Calculated properties

With r²SCAN+rVV10, we obtain for TaS3 (P-1) a volume of 19.0 Å³ per atom. When TaS3 (P21/m) is measured, the volume is 18.56 Å³/atom (diffraction).

Calculations on Li substituting for Be (LiBe) in AlBe6Zn4Mg4CuTe16 (I-4) with the study of a defect (r²SCAN, along one configuration coordinate) yield a room-temperature width of the acceptor's emission band of 0.19 eV.